Calculated properties

Task: estimate the DFT (r2SCAN) result for manganese silicon nitride [Pna2<sub>1</sub>] (+0.5% equibiaxial strain in (010)).
Answer: calculated E<sub>g</sub>^dir 2.746 eV

Q: What does revPBE give for scandium orthotantalate [C2/c]?
A: The calculated E<sub>g</sub>^dir is 3.869 eV.

Q: What does HSEsol give for SrAl<sub>2</sub>HfO<sub>6</sub> [P4/mmm]?
A: The calculated E<sub>g</sub>^dir is 4.237 eV.

Q: What does DFT-PBE give for InAl<sub>2</sub>P<sub>2</sub>As [Imm2]?
A: The calculated E<sub>g</sub>^dir is 1.265 eV.

Q: What does hybrid DFT (HSE06) give for sodium lanthanum titanate [I-42m]?
A: The calculated E<sub>g</sub>^dir is 3.473 eV.

Task: estimate the GW (G0W0 from PBE) result for Ga2TeSe [P-3m1].
Answer: calculated E<sub>g</sub>^dir 1.071 eV
Experimentally, GaTe0.5Se0.5 (alloy, monoclinic, C2/m) has a band gap of 1.8 eV (nanostructure, photoluminescence).

Q: What does PBEsol0 give for Mg2Hg3O5 [Imm2]?
A: The calculated E<sub>g</sub>^dir is 1.409 eV.

Task: estimate the DFT (LDA) result for WSSe [R3m].
Answer: calculated E<sub>g</sub>^dir 1.872 eV
Experiment gives WSSe (alloy, P63/mmc) an optical gap of 1.77 eV (1 layer, micro-photoluminescence peak).

Q: What does DFT-PBE give for 3C-SiC [F-43m] (+3% biaxial strain in the (001) plane, other dimensions held)?
A: The calculated E<sub>g</sub>^dir is 4.420 eV.
When unstrained SiC (3C, F-43m) is measured, the smallest direct gap is 6.0 eV (298 K).

Q: What does DFT-PBEsol give for Li<sub>2</sub>GaAlO<sub>4</sub> [C2/m] (+3% equibiaxial strain in (010))?
A: The calculated E<sub>g</sub>^dir is 4.580 eV.

Q: What does GLLB-SC give for Hf<sub>2</sub>SeSH<sub>4</sub> [P4/mmm]?
A: The calculated E<sub>g</sub>^dir is 1.403 eV.

Q: What does DFT (LDA) give for zinc tungsten oxide [C2/c]?
A: The calculated E<sub>g</sub>^dir is 3.224 eV.

Q: What does HSE06@PBE give for AuAlF<sub>4</sub> [Cmmm] (lattice fixed to that of AgAlF<sub>4</sub>)?
A: The calculated E<sub>g</sub>^dir is 2.336 eV.

Q: What does MS2 give for GeSi5N8 [Pm] (-1% biaxial strain in the (010) plane)?
A: The calculated E<sub>g</sub>^dir is 4.734 eV.

Task: estimate the DFT (r2SCAN) result for YCuOS [Pmm2] (external pressure of 5 GPa) (remark: doubtful: the gap is so narrow that the bands may be crossed or inverted).
Answer: calculated E<sub>g</sub>^dir 0.560 eV

Task: estimate the hybrid DFT (HSE06) result for InAlSb<sub>2</sub> [P3m1].
Answer: calculated E<sub>g</sub>^dir 0.939 eV

Task: estimate the HSE06@PBE result for tetragonal hafnium(IV) oxide ([001] axis strained uniaxially by +0.5%).
Answer: calculated E<sub>g</sub>^dir 6.553 eV
When unstrained HfO2 (phase not stated) is measured, the smallest direct gap is 5.9 eV.

Task: estimate the DFT (r2SCAN) result for a sheet of ZrMo2O8 (+0.5% biaxial strain in its plane).
Answer: calculated E<sub>g</sub>^dir 3.792 eV

Q: What does HSE06@PBE give for a sheet of As2S3?
A: The calculated E<sub>g</sub>^dir is 3.138 eV.

Task: estimate the B3LYP result for Sr2PbSnO6 [I4/m].
Answer: calculated E<sub>g</sub>^dir 2.163 eV

Task: estimate the hybrid DFT (HSE06) result for lead zirconate titanate 50/50 [P4/mmm].
Answer: calculated E<sub>g</sub>^dir 3.579 eV

Task: estimate the mBJ result for InAlO3 [C2/m].
Answer: calculated E<sub>g</sub>^dir 3.992 eV

Q: What does DFT-PBEsol give for BaCaZr2O6 [P4/mmm]?
A: The calculated E<sub>g</sub>^dir is 3.458 eV.

Task: estimate the DFT (r2SCAN) result for LaYLu2O6 [P4/mmm].
Answer: calculated E<sub>g</sub>^dir 1.482 eV